First-principles data

Li₂BaSrP₂ in Imm2 / optB88-vdW / mean atomic volume 24 Å^3/atom
PtNiAl₂ in Fm3̄m / EAM (force field) / mean atomic volume 14 Å^3/atom
Ta₂Pd in P4/nmm / r2SCAN / mean atomic volume 17 Å^3/atom
SnZnS₂ in P6₃mc / rVV10 / mean atomic volume 24 Å^3/atom
Au₃SbSeTe₃ in R3m / optB88-vdW / mean atomic volume 28 Å^3/atom
PtTe in Cmcm / PBEsol / mean atomic volume 21 Å^3/atom; vs experiment: PtTe (P63/mmc): volume = 19.93 Å³/atom (diffraction)
GaBrI₂ in C2/m / PET-OMAD-S+D3(BJ) (machine-learned potential) / mean atomic volume 36 Å^3/atom
Hf₂V₃Co in R3̄m, ε_[112̄0] = -1%, uniaxial / r2SCAN / mean atomic volume 15 Å^3/atom